EAM (force field) predicts that ordered W0.8Mo0.2 [C2/m, monoclinic] has a volume of 15.9 Å³/atom. SCAN+rVV10 gives scandium tantalum oxide (ScTaO4) [I-4m2, tetragonal] a volume of 13.1 Å³/atom. DFT-r2SCAN gives the Sr-Hg compound SrHg2 [Cmmm, orthorhombic] (remark: doubtful: the cell's symmetry or starting geometry may have kept it from a lower structure) a volume of 28.7 Å³/atom. In experiments on SrHg2 (P6/mmm), the volume is 27.13 Å³/atom (diffraction). DFT-PBEsol gives the Ta-W compound TaW5 [Cmmm, orthorhombic] a volume of 15.9 Å³/atom. SevenNet-0 (machine-learned potential) predicts that ordered Ga0.8Al0.2P0.2Sb0.8 [R3m, rhombohedral] has a volume of 28.2 Å³/atom. HSE06+D3(BJ) gives zirconium molybdenum sulfide (ZrMoS4) [Cm, monoclinic] a volume of 18.4 Å³/atom. DFT-r2SCAN predicts that beryllium mercury sulfide (BeHgS2) [Cm, monoclinic] has a volume of 19.3 Å³/atom. mBEEF predicts that scandium indium nitride (Sc2InN3) [P-3m1, trigonal] (at 2 GPa) has a volume of 11.8 Å³/atom.